First-principles data

trigonal Cs3Sc3Te2Se4 in P-3m1 by r2SCAN+rVV10 → volume 30.9 Å³ per atom
KNaPt4Al8 in P3m1 by DFT (r2SCAN) → volume 21.4 Å³ per atom
K3Pt10Si5 in R32 by DFT (r2SCAN) → volume 17.9 Å³ per atom
La2TiN3 in Immm by DFT (r2SCAN) → volume 15.8 Å³ per atom
trigonal Li3Hf2ZrIr3Si3 in P3m1 by DFT (r2SCAN) → volume 14.6 Å³ per atom
monoclinic GaAl4P5 in P21 by DFT (r2SCAN) → volume 20.5 Å³ per atom
trigonal Hf8B16H in P3m1 by DFT (r2SCAN) → volume 9.6 Å³ per atom
hexagonal Ti2BP in P63/mmc by DFT (r2SCAN) → volume 13.5 Å³ per atom
tetragonal Ti3Cu4Sn4 in I-42m by r2SCANh → volume 19.2 Å³ per atom
Ta18W12TlIn5 in Pmm2 by DFT (r2SCAN) → volume 18.8 Å³ per atom
tetragonal Ag2CuPS4 in P-421m by hybrid DFT (HSE06) → volume 20.4 Å³ per atom
CaLuYO4 in Pnma by DFT (r2SCAN) → volume 13.5 Å³ per atom
MgZn3Te4 in P-43m by r2SCAN+rVV10 → volume 29.4 Å³ per atom
ZnV2O6 in C2/c by r2SCAN+U+rVV10 → volume 13.2 Å³ per atom [observed: ZnV2O6 (C2): volume = 11.07 Å³/atom (diffraction)]
rhombohedral Sn2SeI2 in R-3m by rev-vdW-DF2 → volume 35.0 Å³ per atom
hexagonal Ag4Cd2Al3 in P63/mmc by DFT (r2SCAN) → volume 17.4 Å³ per atom